Computed values

1. La5Y3Sb8 (lanthanum yttrium antimonide) (space group R-3m, #166), Sc_{Y} defect, 1 in every 6 substituted: r²SCAN a-axis lattice constant 9.083 Å, unit-cell parameter c 22.17 Å, average nearest-neighbor distance at the 6-coordinate dopant site 3.078 Å, change in cell volume per atom -0.885 %
2. Zr2Rh2Ag intermetallic (space group P4/mbm, #127), Nb_{Zr} defect, 1 in every 12 substituted: r²SCAN a-axis lattice constant 7.531 Å, unit-cell parameter c 3.178 Å, average nearest-neighbor distance at the 6-coordinate dopant site 2.663 Å, change in cell volume per atom -0.668 %
3. beta-V2O5: rVV10 a-axis lattice constant 6.363 Å, unit-cell parameter b 3.567 Å, unit-cell parameter c 7.185 Å; vs experimental value: a = 7.114 Å (beta, monoclinic high-pressure polymorph, powder, crystal structure data from earlier work, on the paper's own axes)
4. TiAgCu4 intermetallic (space group F-43m, #216), Li_{Cu} defect, 1 in every 16 substituted: r²SCAN a-axis lattice constant 6.809 Å, average nearest-neighbor distance at the 6-coordinate dopant site 2.383 Å, change in cell volume per atom -0.022 %
5. Zn4SnGeO8 (space group I-4m2, #119): PBEsol a-axis lattice constant 6.016 Å, unit-cell parameter c 8.504 Å
6. Ta4WRu3 intermetallic (space group I4/mmm, #139), Nb_{Ta} defect, 1 in every 16 substituted: r²SCAN a-axis lattice constant 4.496 Å, unit-cell parameter c 12.64 Å, average nearest-neighbor distance at the 8-coordinate dopant site 2.761 Å, change in cell volume per atom 0.027 %
7. InGaAsSb (space group P2221): r²SCAN a-axis lattice constant 6.117 Å, unit-cell parameter b 6.159 Å, unit-cell parameter c 6.095 Å
8. La5InAl4 (space group P4/mmm): r²SCAN a-axis lattice constant 3.830 Å, unit-cell parameter c 19.32 Å
9. Ti2WSi2 (titanium tungsten silicide) (space group P4/mbm, #127): r²SCAN a-axis lattice constant 6.511 Å, unit-cell parameter c 3.459 Å, mass per unit volume 7.604 g/cc, mean nearest-neighbor separation 2.466 Å, shortest nearest-neighbor distance 2.365 Å
10. CaV2O6 (calcium vanadium oxide) (space group C2/m, #12), Ta_{V} defect, 1 in every 6 substituted: r²SCAN (remark: doubtful) a-axis lattice constant 10.09 Å, change in cell volume per atom 1.285 %
11. Fe2NiGa intermetallic (space group P4/mmm, #123), Pt_{Ni} defect, x_Pt = 12.5%: PBEsol a-axis lattice constant 3.505 Å, unit-cell parameter c 3.796 Å, average nearest-neighbor distance at the 12-coordinate dopant site 2.602 Å, change in cell volume per atom 1.827 %
12. tetragonal InTe (space group I4/mcm): r²SCAN a-axis lattice constant 8.602 Å, unit-cell parameter c 7.208 Å; vs experimental value: a = 8.437, c = 7.139 Å (TlSe type, tetragonal)
13. Zr3CoSi3 (zirconium cobalt silicide) (space group C2/m, #12), Ta_{Zr} defect (7-fold site), 1 in every 18 substituted: r²SCAN a-axis lattice constant 9.923 Å, unit-cell parameter b 3.829 Å, unit-cell parameter c 12.79 Å, average nearest-neighbor distance at the 7-coordinate dopant site 2.771 Å, change in cell volume per atom -0.872 %
14. ScIn3GaN5 (scandium indium gallium nitride) (space group Imm2, #44), Ge_{In} defect (site 1 of 3), 1 in every 15 substituted: r²SCAN a-axis lattice constant 3.431 Å, unit-cell parameter b 3.441 Å, unit-cell parameter c 24.25 Å, average nearest-neighbor distance at the 4-coordinate dopant site 1.895 Å, change in cell volume per atom -1.016 %
15. Cd5Zn3Se6Te2 (space group R3m, #160), In_{Zn} defect (site 1 of 3), 1 in every 9 substituted: r²SCAN a-axis lattice constant 4.306 Å, unit-cell parameter c 84.90 Å, average nearest-neighbor distance at the 4-coordinate dopant site 2.813 Å, change in cell volume per atom 1.557 %
16. NiAgAl3 (space group I4mm), Ge substituting for Al (next to 4 Ag and 8 Al), 1 in 15: r²SCAN a-axis lattice constant 2.787 Å, unit-cell parameter c 18.86 Å, average nearest-neighbor distance at the 12-coordinate dopant site 2.900 Å, change in cell volume per atom 0.916 %
17. Hf2Ta3VC6 (hafnium tantalum vanadium carbide) (space group P3m1, #156), Ti_{Hf} defect (site 2 of 2), 1 in every 8 substituted: r²SCAN a-axis lattice constant 3.165 Å, unit-cell parameter c 15.35 Å, average nearest-neighbor distance at the 6-coordinate dopant site 2.219 Å, change in cell volume per atom -0.688 %
18. Ag2AlTeSe4 (space group P1, #1), Si_{Al} defect, 1 in every 4 substituted: r²SCAN a-axis lattice constant 6.258 Å, unit-cell parameter b 6.554 Å, unit-cell parameter c 6.586 Å, average nearest-neighbor distance at the 4-coordinate dopant site 2.297 Å, change in cell volume per atom 1.117 %
19. NaAgTl2F6 (space group R3), In substituting for Tl (6-fold site), 1 in 6: HSE06 a-axis lattice constant 6.198 Å, unit-cell parameter c 15.85 Å, average nearest-neighbor distance at the 6-coordinate dopant site 2.090 Å, change in cell volume per atom -1.029 %
20. AgCu2PS4 (space group Pmn2_1, #31), Li_{P} defect, 1 in every 4 substituted: r²SCAN a-axis lattice constant 7.573 Å, unit-cell parameter b 6.331 Å, unit-cell parameter c 6.237 Å, average nearest-neighbor distance at the 4-coordinate dopant site 2.297 Å, change in cell volume per atom 1.200 %
21. Y2Pt3PdGe4 (yttrium platinum palladium germanide) (space group C222, #21), Cu_{Pt} defect (4-fold site), 1 in every 9 substituted: r²SCAN a-axis lattice constant 5.984 Å, unit-cell parameter b 6.003 Å, unit-cell parameter c 10.18 Å, average nearest-neighbor distance at the 4-coordinate dopant site 2.462 Å, change in cell volume per atom -0.619 %
22. AgInSe2 (silver indium selenide) (space group R-3m, #166), Sc_{Ag} defect, x_Sc = 25%: PBEsol a-axis lattice constant 3.967 Å, unit-cell parameter c 19.51 Å, average nearest-neighbor distance at the 6-coordinate dopant site 2.723 Å, change in cell volume per atom 2.344 %
23. In4Ga2P5As (space group Cm, #8), Ge_{P} defect (site 2 of 5), 1 in every 15 substituted: r²SCAN a-axis lattice constant 13.58 Å, unit-cell parameter b 4.067 Å, unit-cell parameter c 11.72 Å, average nearest-neighbor distance at the 4-coordinate dopant site 2.534 Å, change in cell volume per atom 0.672 %
24. Ba4Ag2Ga intermetallic (space group R-3m, #166), Pb_{Ag} defect, 1 in every 8 substituted: r²SCAN a-axis lattice constant 5.811 Å, unit-cell parameter c 28.39 Å, average nearest-neighbor distance at the 8-coordinate dopant site 3.583 Å, change in cell volume per atom 1.611 %